How well do first-principles methods describe CaC2-type KO2?

Formation energy. Calculations give -0.854 eV/atom with HSEsol, -1.03 eV/atom with vdW-DF3-opt2, -0.866 eV/atom with DFT (PBE), -0.771 eV/atom with RPBE, -1.027 eV/atom with optB86b-vdW, -0.827 eV/atom with hybrid DFT (HSE06), -0.937 eV/atom with BEEF-vdW, with its ensemble's spread, -0.908 eV/atom with DFT (PBEsol), -0.934 eV/atom with DFT (r2SCAN), -1.116 eV/atom with DFT (LDA), -0.909 eV/atom with revPBE+D3, -0.917 eV/atom with MS2, -1.119 eV/atom with vdW-DF2 and -0.846 eV/atom with revTPSS. In the lab it is -284.9 kJ/mol, or -0.9843 eV/atom (formation enthalpy, 298.15 K), -283 kJ/mol, or -0.9777 eV/atom (formation enthalpy, 298 K), -284.5 kJ/mol, or -0.9829 eV/atom (formation enthalpy, tetragonal, 298 K) and -279.7 kJ/mol, or -0.9663 eV/atom (formation enthalpy).

Lattice constant a. Calculations give 3.845 Å with vdW-DF3-opt2, 3.858 Å with optB86b-vdW, 3.861 Å with DFT (r2SCAN), 3.868 Å with rev-vdW-DF2, 3.859 Å with rVV10, 4.018 Å with BEEF-vdW, 3.856 Å with DFT (PBEsol), 3.857 Å with optB88-vdW, 3.926 Å with AM05, 3.733 Å with DFT (LDA), 3.879 Å with vdW-DF-cx, 3.964 Å with DFT (PBE), 3.932 Å with vdW-DF2 and 3.901 Å with PBE+D3. Measurements give 4.04 Å (C11a type, tetragonal).

Volume. Calculations give 16.23 Å³/atom with SCAN, 14.86 Å³/atom with DFT (LDA), 17.92 Å³/atom with PET-OMat (a learned potential that was trained on PBE), at its own relaxed structure and not DFT's, 17.69 Å³/atom with revTPSS, 17.74 Å³/atom with PBE0, 16.86 Å³/atom with r²SCANh, 16.42 Å³/atom with r²SCAN+D3, 17.76 Å³/atom with hybrid DFT (HSE06), 16.47 Å³/atom with DFT (r2SCAN), 17.72 Å³/atom with DFT (PBE), 16.33 Å³/atom with DFT (PBEsol), 17.16 Å³/atom with AM05, 17.65 Å³/atom with MS2 and 16.94 Å³/atom with PBE+D3. In the lab it is 18.16 Å³/atom (diffraction).

Lattice constant c. Calculations give 6.596 Å with SCAN, 6.679 Å with AM05, 6.772 Å with vdW-DF2, 6.785 Å with revPBE+D3, 6.621 Å with vdW-DF3-opt2, 6.633 Å with rVV10, 6.588 Å with DFT (PBEsol), 6.656 Å with optB88-vdW, 6.934 Å with BEEF-vdW, 6.832 Å with BLYP, 6.764 Å with DFT (PBE), 6.989 Å with revPBE, 6.624 Å with DFT (r2SCAN) and 6.398 Å with DFT (LDA). Experiment gives 6.72 Å (C11a type, tetragonal), 6.74 Å (CaC2 type) and 6.699 Å (X-ray diffraction).

Density. Calculations give 2.39 g/cm³ with DFT (r2SCAN). Experiment gives 2.158 g/cm³ (293 K), 2.14 g/cm³ (tetragonal, 298 K), 2.16 g/cm³ (tetragonal) and 2.15 g/cm³ (tetragonal, 298 K).